Compound  Space group  System  Functional  Calculated band gap [eV]  experimental value
molybdenum ditelluride  -  2D sheet  r²SCAN+SOC  1.2  -
BZO  Pm-3m  in the BaMoO3 lattice  GGA-PBE  3.5  unstrained BaZrO3 (perovskite, Pm-3m): band gap = 5.0 eV (powder, optical spectroscopy)
tetragonal YOCl  P4/nmm  -  GW (G0W0 from PBE)  6.7  -
r-boron nitride  R3m  -  r2SCAN meta-GGA  4.7  optical gap = 5.95 eV (3-layer polytype, 8 K, micro-photoluminescence)